DFT results

A sheet of MgTeMoO6 (P21212) (2 layers) was studied in HSE, where its ionization potential equals 8.8 eV.

Within HSE06+D3(BJ), a 2D form of trigonal PbLa₂I₂ (P3̄m1, No. 164) (3-layer slab) is found to have a calculated electronic band gap of 0.5 eV.

In experiments on Na3N (Pm-3m), a = 4.725 Å (293 K, diffraction). Within r²SCAN, anti-ReO3-type Na₃N is found to have a lattice parameter along the a axis of 4.713 Å, a volumetric mass density of 1.316 g/cc, a mean NN distance of 2.357 Å and a Na–neighbour distance averaged over the 2 closest atoms of 2.357 Å.

Within r²SCAN, Li substituting for Cu in T′-La2CuO4 (I4/mmm) (1 in 5) is found to have a lattice parameter along the a axis of 4.002 Å, a unit-cell parameter c of 12.57 Å, an average of the 4 shortest interatomic distances from the doping site of 2.135 Å and a volume change per atom of 0.168 %.